Simulation summary

1. W-Ru-Ir compound WRu4Ir (space group Amm2, #38), under uniaxial strain of -2.4% in the [100] direction: revTPSS volume 13.6 Å³/atom
2. rocksalt magnesia, (001) in-plane biaxial strain of +2.4%: SevenNet-0 (machine-learned potential) volume 9.9 Å³/atom; vs observed: unstrained MgO (Fm-3m): volume = 9.34 Å³/atom (diffraction)
3. NiCuSeTe (space group R3m, #160), at 4 GPa: DFT (PBEsol) volume 16.5 Å³/atom
4. Co-In-Cu compound CoIn3Cu2 (space group P4mm, #99), at 1.5 GPa: PET-OMat-S (machine-learned potential) volume 17.8 Å³/atom
5. rocksalt vanadium monocarbide (space group Fm-3m, #225): SCAN volume 8.9 Å³/atom; vs observed: volume = 9.14 Å³/atom (diffraction)
6. HfNb3Si4 (hafnium niobium silicide) (space group Pm, #6): PET-OMat-S (machine-learned potential) volume 15.9 Å³/atom
7. Au-Cd-Sn compound AuCdSn8 (space group C222, #21): PET-OMat-S (machine-learned potential) volume 27.3 Å³/atom
8. CaMnO3 (space group R-3): DFT (PBEsol) volume 11.3 Å³/atom
9. MgZn (space group P63/mmc), +1.2% uniaxial strain along [0001]: DFT (PBE) volume 18.3 Å³/atom
10. Mg4Se3S (space group P-43m, #215): DFT (PBEsol) volume 25.2 Å³/atom
11. ZrTi3O8 (zirconium titanium oxide) (space group P1, #1): DFT (PBEsol) volume 10.2 Å³/atom
12. BiP (space group P63mc): MACE-MPA-0 (machine-learned potential) volume 31.3 Å³/atom
13. Heusler SnMnNi2, (111) in-plane biaxial strain of +0.8%: DFT-LDA volume 12.9 Å³/atom; vs observed: unstrained SnMnNi2 (Fm-3m): volume = 13.85 Å³/atom (diffraction)
14. YSc2Ga2N5 (yttrium scandium gallium nitride) (space group Immm, #71): SevenNet-0 (machine-learned potential) volume 11.7 Å³/atom
15. Ga2Al3As5 (gallium aluminum arsenide) (space group I-4m2, #119), (001) in-plane biaxial strain of +0.8%: revPBE+D3(BJ) volume 22.5 Å³/atom
16. CoAl (space group P213), +1% uniaxial strain along [001]: DFT (PBE) volume 12.1 Å³/atom